DFT results

Compound & Space group & Case & Theory & Remark & Calculated energy band gap [eV] & experimental value \\
\hline
RbF & Fm-3m & - & HSE06@PBE & - & 8.11 & band gap 10.3 eV \\
tetragonal KH$_{2}$N & P4$_{2}$/ncm & (100)-oriented surface, thickness t = 7.4 Å & DFT-r2SCAN & - & 2.52 & - \\
trigonal HfSSe & P$\bar{3}$m1 & sheet, layer count 2 & HSE03 & - & 1.17 & - \\
tetragonal Zr$_{2}$Si & I4/mcm & (101)-oriented surface, thickness t = 4.1 Å & vdW-DF-cx & - & 0.00 & bulk Zr2Si (tetragonal, I4/mcm): band gap 0 eV (metallic, no gap) \\
tetragonal AgCuSn & I4/mmm & (001)-oriented surface, thickness t = 6.4 Å & DFT-PBE & - & 0.00 & - \\
orthorhombic MoGe$_{2}$ & - & (010)-oriented surface, thickness t = 3.5 Å & DFT-r2SCAN & doubtful: so small a gap may close between the k-points & 0.02 & bulk MoGe2 (phase not stated): band gap 0 eV (metallic, no gap) \\
Na2Te & Fm-3m & (111) surface, 8.4 Å film & HSE06@PBE & - & 2.92 & - \\
In2SeS & P-3m1 & sheet, 3 layers & PBE+D3(BJ) & - & 0.98 & - \\
tetragonal BaSrZr$_{2}$O$_{6}$ & P4/mmm & - & DFT-r2SCAN & - & 3.76 & - \\
rhombohedral Cd$_{2}$Zn$_{3}$S$_{3}$Se$_{2}$ & R3m & (11$\bar{2}$0)-oriented surface, thickness t = 7.9 Å & LAK & - & 2.71 & - \\
beta-Co & - & (110)-oriented surface, thickness t = 8.6 Å & DFT (LDA) & - & 0.00 & bulk Co (A1, Fm-3m): band gap 0 eV (metallic, no gap) \\
RuNi & - & (100) film, about 8 Å thick ({111} on the underlying cubic axes), with Cu for the outermost Ni & DFT-PBE & - & 0.00 & - \\
tetragonal InGaTe$_{5}$ & I$\bar{4}$ & (100)-oriented surface, thickness t = 4.0 Å & RPBE & doubtful: the gap is so narrow that the bands may be crossed or inverted & 0.08 & - \\
orthorhombic NaSn$_{2}$ & Fmmm & - & DFT (LDA) & - & 0.00 & - \\
cubic Al$_{3}$GaAs$_{4}$ & P$\bar{4}$3m & - & HSE06@PBE & - & 1.82 & Ga0.25Al0.75As (alloy, F-43m): band gap 2.0 eV (300 K, indirect, Schottky barrier photoresponse) \\
beta-SiC & - & (110)-oriented surface, 6.2 Å film with H-terminated surfaces & HSE06@PBE & - & 3.43 & bulk SiC (β (cubic, diamond-type), F-43m): band gap 2.2 eV \\